rhombohedral ordered Ga0.5Al0.5N [R-3m], +1% biaxial strain in the (11-20) plane
functional: DFT-PBEsol
shear modulus (Hill average): 167.2 GPa
Young's modulus (Hill average): 404.2 GPa
energy relative to the unstrained cell: 3.067 meV/atom
mean in-plane stress, positive in tension: 5.927 GPa
Poisson's ratio (Hill average): 0.209

L12 Pd3Au
functional: EAM (force field)
volume: 15 Å³/atom

TiAgIrAl [F-43m], on the lattice of TiRuIrAl
functional: DFT-PBEsol
density of states within about 0.2 eV of the Fermi level: 0.822 states/eV per atom
mean Fermi velocity: 2.812 10⁵ m/s

w-BN [P6_3mc], at 4 GPa
functional: GW (G₀W₀@PBE)
computed band gap: 6.7 eV
lab value: BN (P63/mmc) at ambient pressure: optical gap 5.96 eV (luminescence excitation)

tetragonal ordered Ga0.75Al0.25As [P-4m2]
functional: GFN1-xTB (tight binding)
volume: 23 Å³/atom

trigonal CdZn2S2Te [P3m1]
functional: Stillinger-Weber (force field)
remark: without LO-TO splitting
highest zone-center phonon: 425 cm-1

Cd4TeSe3 [P-43m]
functional: PET-OMAD-S (machine-learned potential)
volume: 30 Å³/atom

α-B [R-3m], -3% biaxial strain in the (0001) plane
functional: optB86b-vdW
hole mass (harmonic mean over directions): 0.257 m_e
energy relative to the unstrained cell: 24.93 meV/atom
mean in-plane stress, positive in tension: -19.38 GPa
lab value: unstrained B (β-rhombohedral, R-3m): hole mass 1.8 m_e

tetragonal HfZr2C3 [I4/mmm]
functional: PET-OMAD-S (machine-learned potential)
bulk modulus: 227 GPa

trigonal MgGeP2 [P3m1]
functional: AM05
volume: 23 Å³/atom

L12 ScGa3 [Pm-3m]
functional: DFT-PBE
volume: 17 Å³/atom
lab value: volume 17.17 Å³/atom (diffraction)

tetragonal In2AsN [P-4m2]
functional: DFT-r2SCAN
energy of mixing from InAs and InN in the F-43m structure: 211.9 meV/atom

γ-TiAl [P4/mmm], -1.5% biaxial strain in the (001) plane
functional: DFT-PBEsol
volume: 16 Å³/atom

cubic HgTe [F-43m], at 6 GPa
functional: DFT-r2SCAN
volume: 32 Å³/atom
lab value: HgTe (F-43m) at ambient pressure: volume 34.01 Å³/atom (diffraction)

Al3PSb2 [I-4m2]
functional: DFT-PBEsol
elastic Debye temperature: 328.2 K

rhombohedral GaBAs2 [R3m], +2.4% biaxial strain in the (0001) plane
functional: DFT-PBEsol
bulk modulus: 79 GPa